Calculations on Hg3S2Te in P3m1 with Stillinger-Weber (force field) yield a compression modulus of 56 GPa.
Calculations on trigonal SrAlGeH in P3m1, no. 156 with PBEsol yield a compression modulus of 52 GPa.
With PBEsol+D3, we obtain for MgBe2As2 in P-3m1 (on the lattice of MgBe2P2) (remark: doubtful) a compression modulus of 129 GPa.
With PBE, we obtain for cubic InAlO3 in Pm-3m, no. 221 a compression modulus of 177 GPa.
With SevenNet-l3i5 (machine-learned potential), we obtain for tetragonal CuCoNi in I4mm, no. 107 a compression modulus of 194 GPa.
Calculations on rhombohedral ordered In0.75Al0.25N in R3m, no. 160 (on the lattice of In3GaN4) with PBEsol yield a compression modulus of 136 GPa.
With PBEsol, we obtain for cubic Cs2NaAlCl6 in Fm-3m, no. 225 a compression modulus of 24 GPa.
Calculations on wurtzite zinc sulfide with PBEsol yield a compression modulus of 79 GPa. When ZnS (P63mc) is measured, the bulk modulus is 76.4 GPa (single crystal).
Calculations on cubic lithium bismuthide with vdW-DF-C09 yield a compression modulus of 31 GPa.
Calculations on BaSr2Ti3O9 in P-3m1 with SevenNet-0 (machine-learned potential) yield a compression modulus of 164 GPa.
With PBEsol, we obtain for Ni2Ge3 in P-3m1 a compression modulus of 129 GPa.
With PET-MAD-S 1.6 (machine-learned potential), we obtain for GeSi7 in I-42m a compression modulus of 85 GPa.